Sr2Ca2Sb2Se (I4/mmm); DFT-HSE06; calculated lowest direct band-gap energy E_dir 1.586 eV; mh* (harmonic average over directions) 0.334 m₀
chalcopyrite AgGaS2 (I-42d), +0.8% biaxial strain in the (110) plane; SCAN+rVV10; calculated lowest direct band-gap energy E_dir 1.394 eV [lab value: unstrained AgGaS2 (chalcopyrite, I-42d): band gap = 2.73 eV (300 K)]
C14H16Ag2N6O8 (P-1); B3LYP; calculated lowest direct band-gap energy E_dir 4.565 eV
Nb3VO8F4 (Pmm2); DFT-HSE06; calculated lowest direct band-gap energy E_dir 3.195 eV
C8H6BrN3O2 (P-1); HSE06+D3(BJ); calculated lowest direct band-gap energy E_dir 4.009 eV
Cu4Zn2SiGeS8 (Amm2); DFT-PBEsol; calculated lowest direct band-gap energy E_dir 0.614 eV
tungsten bronze K2LaNb5O15; GW (G0W0@r²SCAN); calculated lowest direct band-gap energy E_dir 3.634 eV
Al2InAs3 (Cmc2_1), -0.75% uniaxial strain along [001]; sX-LDA; calculated lowest direct band-gap energy E_dir 1.687 eV
Y2AsPO6 (R3m); DD-RSH-CAM; calculated lowest direct band-gap energy E_dir 6.305 eV
lithium metaplumbate (Cmc2_1), on the lattice of Li2GeO3; DFT (LDA); calculated lowest direct band-gap energy E_dir 1.036 eV
InSeO3H (P-1); DFT-HSE06; calculated lowest direct band-gap energy E_dir 3.624 eV; median of the optical transition energies 8.608 eV
TlCuCdS2 (P2/c); DFT-HSE06; calculated lowest direct band-gap energy E_dir 2.551 eV
tungsten diselenide (P-6m2), +1.5% biaxial strain in the (0001) plane; r²SCAN+D3(BJ); calculated lowest direct band-gap energy E_dir 1.443 eV [lab value: unstrained WSe2 (P63/mmc): smallest direct gap = 1.62 eV (300 K, piezoreflectance)]
CdHg2Zn3Se6 (Pmm2); DFT-r2SCAN; calculated lowest direct band-gap energy E_dir 0.616 eV
In3GaTe2Se2 (R3m); HSE06+D3; calculated lowest direct band-gap energy E_dir 0.627 eV
C6H6Br2As2O (P-1); r²SCAN0; calculated lowest direct band-gap energy E_dir 1.686 eV
sodium bismuth sulfide (R-3m); HSE06@PBE; calculated lowest direct band-gap energy E_dir 2.250 eV [lab value: NaBiS2 (alloy, Fm-3m): band gap = 1.4 eV (nanostructure, optical absorption)]
SnGe4SiN8 (Pm), +3.6% shear strain between [100] and [010]; DFT-r2SCAN; calculated lowest direct band-gap energy E_dir 2.376 eV
HfGeSi2O8 (Pm); DFT-HSE06; calculated lowest direct band-gap energy E_dir 3.715 eV; mh* (harmonic average over directions) 1.563 m₀
Ru2GeSi (P2_1); DFT-r2SCAN; calculated lowest direct band-gap energy E_dir 0.327 eV [lab value: RuSi0.5Ge0.5 (alloy, P213): band gap = 0.2 eV (electrical transport)]
C4H12Br6O4Ta2 (P-1); BEEF-vdW; calculated lowest direct band-gap energy E_dir 2.583 eV
PNO2F6 (C2/m), +1% biaxial strain in the (001) plane; DFT-r2SCAN; calculated lowest direct band-gap energy E_dir 3.962 eV
Sr2Hf2ZrO8 (C2/m); DFT-r2SCAN; calculated lowest direct band-gap energy E_dir 4.846 eV
AuZnI3 (C2/m), on the lattice of InZnI3; evGW0@r²SCAN (remark: doubtful: a control may not isolate what it is meant to, or may not be quite as described); calculated lowest direct band-gap energy E_dir 4.165 eV; median of the optical transition energies 8.014 eV